First-principles data

intermetallic FeGa (Cmcm)
functional: r2SCAN
remark: not the ground state
magnetization M: 1.2 μB per atom

LaSb2O4I (P4/mmm)
functional: LDA
calculated minimum direct band gap: 1.349 eV

Mg2GeO4 (Fd-3m), +2.4% uniaxial strain along [001]
functional: r2SCAN
volume: 10 Å3/atom
lab value: unstrained Mg2GeO4 (Fd-3m): volume = 10.01 Å³/atom (diffraction)

Tl$_{3}$VSe$_{2}$S$_{2}$ (Fmm2)
functional: PET-OMat-S (machine-learned potential)
volume: 30 Å3/atom